Simulation summary

Q: What does DFT-PBEsol give for As2 Ba1 Mn2 (space group I4/mmm) (+2% biaxial strain in the (100) plane)?
A: The net spin moment is 0.00 μB/atom.

In the lab, Fe2CoGe (F-43m) shows a saturation moment per atom of 1.25 μB (polycrystal, 5 K, SQUID magnetometry at 5 T).
Task: estimate the MS-B86bl result for inverse Heusler Fe2CoGe.
Answer: net spin moment 1.26 μB/atom

Task: estimate the GAM result for high-temperature V3O5 (space group C2/c) (at 7.5 GPa).
Answer: net spin moment 0.62 μB/atom

Q: What does rVV10 give for Cl12 Ni1 Ta2 (space group P-1) (-3.6% uniaxial strain along [100], other dimensions held)?
A: The net spin moment is 0.13 μB/atom.

Task: estimate the DFT-r2SCAN result for Al1 Mn1 Nb1 (space group P63/mmc).
Answer: net spin moment 0.89 μB/atom

Task: estimate the DFT (LDA) result for B2 NiMn (space group Pm-3m) (+1% biaxial strain in the (001) plane, other dimensions held).
Answer: net spin moment 2.10 μB/atom

Task: estimate the DFT (LDA) result for Fe6 Pd1 Pt1 (space group Fm-3m) (+1.5% uniaxial strain along [001]).
Answer: net spin moment 1.90 μB/atom

Q: What does DFT (LDA) give for Cs3 O4 Rb1 Rh1 (space group Cm) (+1.8% shear strain between [010] and [100])?
A: The net spin moment is 0.33 μB/atom.

Task: estimate the DFT-r2SCAN result for Cr1 Rh3 (space group Pm-3m) (+2% biaxial strain in the (001) plane, other dimensions held).
Answer: net spin moment 0.45 μB/atom

Task: estimate the DFT-PBEsol result for Co7 Mn1 (space group Fm-3m) (+1% biaxial strain in the (001) plane).
Answer: net spin moment 1.49 μB/atom

Task: estimate the WC result for Cr1 La2 Mg1 O6 (space group R-3) (-1.6% biaxial strain in the (0001) plane).
Answer: net spin moment 0.20 μB/atom

Q: What does DFT (LDA) give for S2 Se4 Te2 Ti1 V3 (space group P3m1)?
A: The net spin moment is 0.16 μB/atom.